Q: What does r2SCAN meta-GGA give for Co (Im3̄m)?
A: The elastic shear modulus is 104 GPa and the modulus of elasticity is 269 GPa.
When Co (P63/mmc) is measured, the shear modulus is 75 GPa. When Co (hcp, P63/mmc) is measured, the Young's modulus is 207 GPa.

Q: What does r2SCAN+rVV10 give for Sc₃SiS₂ (Immm)?
A: The elastic shear modulus is 67 GPa and the modulus of elasticity is 164 GPa.

Q: What does DFT (PBEsol) give for A15 Mo₃Si?
A: The total magnetic moment per atom is 0.00 Bohr magnetons per atom.

Task: estimate the r2SCAN meta-GGA result for the (103) surface of KCuSn3 (I4mm) (remark: on the first side of (103), next to Cu).
Answer: r2SCAN activation energy for dissociation of adsorbed CH₄ 1.63 eV, kinetic barrier to dissociative adsorption of CH₄ gas with the r2SCAN meta-GGA 1.491 eV and TS energy for CH₄ bond scission calculated with the r2SCAN meta-GGA 1.49 eV

Task: estimate the HSE06 hybrid DFT result for Li₂SnTeO₆ (P3̄1c).
Answer: computed bandgap 4.57 eV
As measured, Li2SnTeO6 (Pnn2) has a band gap of 4.0 eV.

Q: What does HSE06 hybrid DFT give for Ba₆Ga₂O₈(O₂) (I4/m)?
A: The computed Eg^dir is 4.30 eV and the bandgap calculated with spin–orbit coupling (SOC) is 4.19 eV.

Q: What does BEEF-vdW, on RPBE's structures give for CaRh₆Si₃As(101̄1) surface (P6̄m2)?
A: The ΔE_CO* (BEEF-vdW) is -2.01 eV.

Q: What does r2SCAN meta-GGA give for Zr4Zn2O (Fd-3m)?
A: The Wulff-averaged surface energy is 1.83 J/m^2, the percentage area of the main crystallographic form in the equilibrium habit is 35 %, the flatness of the Wulff construction is 1, the elongation of the Wulff shape is 1, the equilibrium crystal shape (ECS) sphericity Ψ is 0.98 and the ΔEf (5 nm particle) is -0.814 eV per atom.

Q: What does the study of a defect (r2SCAN+rVV10, against HSE06's band edges) give for the As_Se defect in ordered W₀.₇₅Mo₀.₂₅Se₂ (P6̄m2)?
A: The E_f(defect) at EF = (EV + EC)/2 for the most favorable chemical potentials is 0.24 eV.

Q: What does r2SCAN meta-GGA give for Fe₅NiGa₆ (Cmmm)?
A: The total magnetic moment per atom is 0.20 Bohr magnetons per atom.

Q: What does the study of a defect (r2SCAN, against HSE06's band edges) give for the Sᵢ defect in In₄Sn₃O₁₂ (P1̄)?
A: The E_f(defect) at EF = (EV + EC)/2 for the most favorable chemical potentials is -0.23 eV and the interstitial formation energy at mid-gap (elemental reference) is -0.37 eV.

Task: estimate the r2SCAN meta-GGA result for TiVN (P4/nmm).
Answer: elongation of the Wulff shape 1, flatness of the Wulff construction 1.19, percentage area of the main crystallographic form in the equilibrium habit 46 %, Wulff-averaged surface energy 2.167 J/m^2, ΔEf (5 nm particle) -1.137 eV per atom and equilibrium crystal shape (ECS) sphericity Ψ 0.84